First-principles data

Formula; Symmetry; Method; Formation enthalpy [eV atom⁻¹]; expt.
BiInSe2S; R3m; r²SCAN+rVV10; -0.56; -
LiTeF5; I4; DFT-r2SCAN; -2.50; -
YSn2; Cmmm; DFT-r2SCAN; -0.61; YSn2 (Cmcm): formation enthalpy = -195 kJ/mol, or -0.672 eV per atom (give or take 0.043, at room temperature, by calorimetry)
KAsS2; Cc; r²SCAN+rVV10; -0.74; -
LiPb3; Pm-3m; DFT-r2SCAN; -0.15; -
wolframite-type MgMoO4; -; r²SCAN+rVV10; -2.53; MgMoO4 (C2/m): formation enthalpy = -1400.1 kJ/mol (298 K)
Li2ZnCl4; I-42m; DFT-r2SCAN; -1.77; -
CaPt2Ge2; P4/nmm; DFT-PBEsol; -0.80; -